Simulation summary

Formula	Space group	System	Method	Atomic volume [Å³ per atom]	lab value
Sr2CdZnO2Se2	P3m1	-	HSE06	22.0	-
ordered ZnS0.75Se0.25	No. 156	-	PBEsol	20.0	-
Sn6Ge5C	No. 156	-	GFN1-xTB (tight binding)	25.3	-
MnGa2Al6	P-62m	+2% uniaxial strain along [0001]	HSE06	15.7	-
Ti3HfNb2GeSi2	Amm2	-	PET-MAD-S 1.6 (machine-learned potential)	16.4	-
Rb3NbSe3Te	No. 8	Cm ordering, 53% unlike pairs	PET-OMAD-S+D3(BJ) (machine-learned potential)	33.0	-
Rb2PbHfSe4	No. 10	-	SCAN+rVV10	29.9	-
MnFe6Ni7	No. 123	-	PET-OMat-S (machine-learned potential)	11.2	-
Fe2Co2Pd3	No. 160	-	MACE-MPA-0 (machine-learned potential)	13.5	-
Sr2MgAl7	No. 115	-	HSE06	22.8	-
ordered Cd0.5Mg0.5O	No. 36	-	r²SCAN	13.0	-
C4H6I2N2Zn	No. 63	-	rVV10	16.8	volume 17.37 Å³/atom (220 K, diffraction)
In3Sb2As	I4/mmm	+1.6% uniaxial strain along [110]	PET-OMat-S (machine-learned potential)	27.6	-
In2B2PAsSb2	No. 38	-	r²SCAN	22.5	-
WGa	No. 141	-	PBEsol	15.2	-
Ti5Ga6	No. 65	-	PBEsol	15.6	-